DFT results

According to PBEsol, a neutral O interstitial in spinel MgGa2O4 (Fd-3m) (28-atom cell, from the pure elements) has a formation energy of 2.1 eV. According to rev-vdW-DF2, a 2D sheet of MgPbO₂ (P4mm) (1-layer slab) (remark: doubtful) has an electron affinity of 2.4 eV. According to PET-MAD-S 1.6 (machine-learned potential), W₆C₅ (C2/m) (remark: without LO-TO splitting) has a highest zone-center phonon frequency of 735 cm-1. According to r2SCAN, an As_Si center (next to 4 Co) in Co₃NiSi₈ (Pmmm) (1/16 substitution) has a substitution energy of 0.9 eV. At the PET-OMat-S (machine-learned potential) level, In₂GaAl₂Sb₅ (Imm2) shows a volume of 33 Å³/atom. At the PBE level, FeNi2O4 (Fd-3m) (remark: doubtful) shows a formation energy of -0.9 eV/atom. According to PBEsol, a (112̄0)-oriented CdGeN₂ surface (P3m1) (film 4.9 angstroms in thickness) has a surface energy of 0.9 J/m2. At the LDA level, AlVSe2Te2 (Pm) shows a density of states within about 0.2 eV of the Fermi level of 0.594 states/eV per atom, a spin polarisation near the Fermi level of 20.49 % and a largest spin moment on one atom of 0.829 μB. According to PBEsol, a P_Si center in ε-FeSi (with 6.25% phosphorus) has a net spin moment of the cell of 1 μB and a largest spin moment on one atom of 0.091 μB. According to optB88-vdW, HfZrO₄ (C2/m) has a volume of 14 Å³/atom. At the PBEsol level, wurtzite ZnS (P6₃mc) shows a lattice constant a of 3.778 Å, a lattice constant c of 6.202 Å, a density of 4.221 g/cm³, a mean distance to the nearest neighbour of 2.317 Å and a shortest distance between two atoms of 2.317 Å. Measurements on it find a = 3.822, c = 6.26 Å (wurtzite, 300 K) and a density of 4.09 g/cm³ (wurtzite 2H, X-ray density). According to SevenNet-0 (machine-learned potential), Cs₃Mg₃BrCl₈ (Cm) has a bulk modulus of 19 GPa. According to PET-OMAD-S (machine-learned potential), the (100) surface of MgCu2SnSe4 (C2/m) (12.6 Å film) has a surface energy of 0.4 J/m2. According to PBE, a (0001)-oriented layered hexagonal AlN surface (film 14.6 angstroms in thickness) has an ionization energy of 5.2 eV. Measurements on AlN (P63mc) find an ionisation energy of 9.5 eV (air-exposed epitaxial film, unchanged after sputter and anneal, synchrotron ARUPS). According to LAK, a neutral Al vacancy in Ga3AlN3P (P3m1) (32-atom cell) has a density of states within about 0.4 eV of the Fermi level of 0.081 states/eV per atom. According to PET-MAD-S 1.6 (machine-learned potential), Ba₄HF₃Cl₄ (I4̄2m) has a shear modulus (Hill average) of 18.55 GPa, a Young's modulus (Hill average) of 48.47 GPa, a highest zone-centre vibration of the computed cell of 827.5 cm⁻¹, an energy of mixing from BaFCl and BaHCl in the P4/nmm structure of -3.232 meV/atom, a Poisson's ratio (Hill average) of 0.306 and a longitudinal speed of sound in a polycrystal of 3.877 km/s. At the PBEsol level, Ga₂AsP (Cm) shows a formation energy of -0.3 eV/atom. At the PBEsol level, a (110) surface slab of Hf₂PtCu (approximately 9 Å thick) shows a work function of 4.1 eV. According to MACE-MPA-0 (machine-learned potential), the (110) surface of chalcopyrite CuInS2 (I-42d) (9.9 Å film) has a surface energy of 0.4 J/m2. At the PBE+rVV10L level, a (112̄0)-oriented Pb₂SSe surface (P3m1) (film 10.1 angstroms in thickness) shows an electron affinity of 3.0 eV. According to HSE06, a neutral Vac_O center in TiO₂-II (24-atom simulation cell) has a calculated widest gap near the Fermi level of 3.053 eV and a calculated gap between filled and empty levels of 0.915 eV. Measurements on TiO2 (Pbcn) find a band gap of 3.18 eV (powder, nanostructure, valence-loss EELS and UV-VIS diffuse reflectance). At the PBEsol level, a P_Ge center (site 1 of 3) in Pb₂Si₃Ge₅ (I4̄m2) (with 10% phosphorus) shows a lattice constant a of 4.102 Å, a lattice constant c of 29.38 Å, a mean distance from the doped site to its 4 nearest neighbours of 2.517 Å and a change in volume per atom of -0.689 %. According to PBE, Ga₄Al₄N₄AsP₃ (R3m) has a formation energy of -0.3 eV/atom. According to PBEsol, the (100) surface of CaMnBi2 (P4/nmm) (4.5 Å film) (remark: not the ground state) has a work function of 3.8 eV. According to B3LYP, a Sb_Mo center in 2H-MoSe₂ (P6₃/mmc) (+3% biaxial strain in the (0001) plane, 1/8 doping) (remark: doubtful: the step to a band edge, which was taken from another method's bands, may not hold here) has a calculated gap between filled and empty levels of 0.000 eV. According to PBEsol, a (110)-oriented SiSn surface (F4̄3m) (4.3 Å layer with hydrogen surface passivation) (remark: doubtful: it includes the strain energy of another functional's geometry) has a surface energy relative to the bulk and H2 molecules of 0.285 J/m². At the LDA level, a (100)-oriented orthorhombic perovskite SrHfO₃ surface (Pnma) (film 8.6 angstroms in thickness) shows an ionization energy of 6.0 eV. According to HSE06@PBE, N substituting for O (site 2 of 3) in θ-Al2O3 (C2/m) (16.7% N) (remark: doubtful) has a calculated widest gap near the Fermi level of 2.356 eV. Measurements on undoped Al2O3 (θ, C2/m) find a band gap of 7.4 eV. According to r2SCAN, a neutral Vac_Zr center in ZrWAlC (P6̄m2) (32-atom simulation cell) has a density of states within about 0.4 eV of the Fermi level of 0.505 states/eV per atom. According to PBE, a (101̄0)-oriented Ru surface (film 11.8 angstroms in thickness) has a work function of 4.8 eV. Experiment gives the (10-10) surface of Ru (P63/mmc) a work function of 4.6 eV (single crystal, (10-10) face, recommended from several methods). According to PBE, a neutral Vac_Hf center (site 1 of 2) in Hf₃Zr₂N₅ (R3̄m) (30-atom simulation cell) has a density of states within about 0.4 eV of the Fermi level of 0.257 states/eV per atom. According to r2SCAN, a Te_As center (next to 4 Ga) in InGaPAs (R3m) (1/8 substitution) has a lattice constant a of 4.130 Å, a lattice constant c of 40.48 Å, a mean distance from the doped site to its 4 nearest neighbours of 2.709 Å and a change in volume per atom of 2.643 %.